Calculations on AlVSe4 [No. 82] ((001) plane strained biaxially by +2.4%) with PBEsol yield an energy relative to the unstrained cell of 1.935 meV/atom and a mean in-plane stress, positive in tension of 0.555 GPa. With PBE+D3(BJ), we obtain for Sb2CO5 [No. 44] (at p = 1.5 GPa) a longest distance from C to its first shell of neighbours of 1.286 Å and a change in volume of -1.765 %. With PET-OMat-S (machine-learned potential), we obtain for HfTi4C2N3 [No. 160] a lowest optical phonon at the zone centre (negative if imaginary) of 101.2 cm⁻¹. With PW91, we obtain for Ta3Co8Al [No. 160] (at p = 15 GPa) (remark: doubtful: the result may have an error that comes from the set-up or the analysis) a largest spin moment on one atom of 0.001 μB. Calculations on GeSi2O6 [No. 5] (uniaxial strain ∥ [001]: +2.4%) with PBEsol yield a lattice constant a of 8.606 Å, a lattice constant b of 4.922 Å, a lattice constant c of 5.644 Å, a density of 3.123 g/cm³, a mean distance to the nearest neighbour of 1.640 Å and a mean transverse strain of -0.438 %. With r²SCAN, we obtain for Mg3SiGe2N6 [P31c] an electron effective mass of 0.21 electron masses. With r²SCAN, we obtain for WMn [P4/mmm] (remark: doubtful: it includes the strain energy of another functional's geometry) a formation energy of 0.28 eV per atom. Experimentally, AgGaSeS (alloy, I-42d) has a band gap of 2.33 eV (nanostructure, UV-vis absorption edge extrapolation). Calculations on AgGaSeS [No. 24] with PBE0@PBE yield a calculated band gap of 2.51 eV. With r²SCAN, we obtain for AgIn2 [No. 225] a formation energy of -0.06 eV per atom. With LDA, we obtain for Sr2AuN [No. 63] a formation energy of -0.93 eV per atom. Calculations on WMo2Si6 [C222] (-3% uniaxial strain along [010]) with PET-OMAD-S (machine-learned potential) yield a lowest optical phonon at the zone centre (negative if imaginary) of 164.2 cm⁻¹. Calculations on Co5Ag6Au [P3m1] with EAM (force field) yield a bulk modulus of 142 GPa. With r2SCAN+rVV10, we obtain for LaGaSc2O6 [No. 146] (remark: doubtful) a hole mass (harmonic mean over directions) of 2.050 m_e. Calculations on ordered Ge0.125Si0.875 [No. 38] with PBEsol yield a longest distance from Si to its first shell of neighbours of 2.389 Å. With PBEsol, we obtain for Ga2Al5As7 [No. 5] ((100) plane strained biaxially by +3%) a longest distance from Ga to its first shell of neighbours of 2.504 Å and a strain normal to the (100) plane of -2.680 %. Calculations on an ultrathin sheet of PtZrSSe3 (under an in-plane biaxial strain of -1.5%) with PBE (remark: doubtful) yield an ionization energy of 5.32 eV. With PET-MAD-S 1.6 (machine-learned potential), we obtain for Pd2Mg3 [No. 164] an elastic constant C44 of 30.37 GPa, a Poisson's ratio (Hill average) of 0.319, a longitudinal speed of sound in a polycrystal of 4.600 km/s, a transverse speed of sound in a polycrystal of 2.374 km/s and an elastic Debye temperature of 298.4 K. With r²SCAN, we obtain for an ultrathin sheet of gallium telluride an ionization energy of 5.54 eV. Calculations on BiSbPI [P3m1] with PBE yield a density of states within about 0.4 eV of the Fermi level of 0.395 states/eV per atom. Experiment gives unstrained Ba2CaMoO6 (Fm-3m) a volume of 14.71 Å³/atom (diffraction). Calculations on Ba2CaMoO6 [Fm-3m] (-1.5% biaxial strain in the (001) plane) with PBE yield a volume of 14.8 Å³ per atom. Calculations on Sc2InN3 [No. 71] with PBEsol (remark: doubtful) yield a hole mass (harmonic mean over directions) of 0.593 m_e. Calculations on ordered In0.5Al0.5P [No. 115] with PW91 yield a volume of 23.4 Å³ per atom. With PET-OMat-S (machine-learned potential), we obtain for K2PtC2 [No. 164] (uniaxial strain ∥ [11-20]: +1%) an energy relative to the unstrained cell of 0.236 meV/atom and a uniaxial stress, positive in tension of 0.300 GPa. With rigid-ion Morse (force field), we obtain for orthorhombic barium titanate (uniaxial strain ∥ [010]: +1%) (remark: doubtful) an energy relative to the unstrained cell of 0.870 meV/atom and a uniaxial stress, positive in tension of 2.208 GPa.